Computed values

TaNa7O6 [R3]; evGW0@r2SCAN; calculated minimum direct band gap: 5.156 eV
Rh6IrSc [Fm-3m]; HSE06 hybrid DFT; N(E) within ~0.2 eV of E_F: 0.693 states/eV per atom
ordered PbSnS0.5Se1.5 [Pmm2], -1.5% uniaxial deformation along [010]; r2SCAN meta-GGA (remark: without LO-TO splitting); highest phonon wavenumber at q = 0 (without LO–TO splitting): 191 cm^-1
AlPS4 [I-4], (001) biaxial strain, ε = -2%; HSE06 hybrid DFT; calculated band-gap energy: 3.49 eV
GeSiS4 [I-4]; optB88-vdW (remark: doubtful: it relaxed to a cell whose proportions differ from the given one's by over 8%); electron effective mass m*: 0.59 mₑ
Sc2SiGeS6 [R3]; rVV10 (remark: without LO-TO splitting); highest phonon wavenumber at q = 0 (without LO–TO splitting): 483 cm^-1
CaHfN2 [I-42d]; MACE-MPA-0+D3(BJ) (machine-learned potential) (remark: doubtful: it relaxed to a cell whose proportions differ from the given one's by over 8%); formation energy from the elements: -1.60 eV/atom
SnTiS2Se2 [P-3m1]; rev-vdW-DF2; frequency of the lowest Γ-point optical mode (negative values denote imaginary frequencies): 28.06 cm^-1
Li6PN [P-3m1], (2,2) superlattice; HSE06 hybrid DFT; V/N: 11.6 Å3/atom
Si-III; GFN1-xTB (tight binding); V/N: 20.2 Å3/atom; vs observed: volume = 18.26 Å³/atom (diffraction)
PbO2 [C2/m]; SCAN; N(E) within ~0.4 eV of E_F: 0.316 states/eV per atom
Zn4MoTi [F-43m]; SevenNet-0 (machine-learned potential); frequency of the lowest Γ-point optical mode (negative values denote imaginary frequencies): 54.98 cm^-1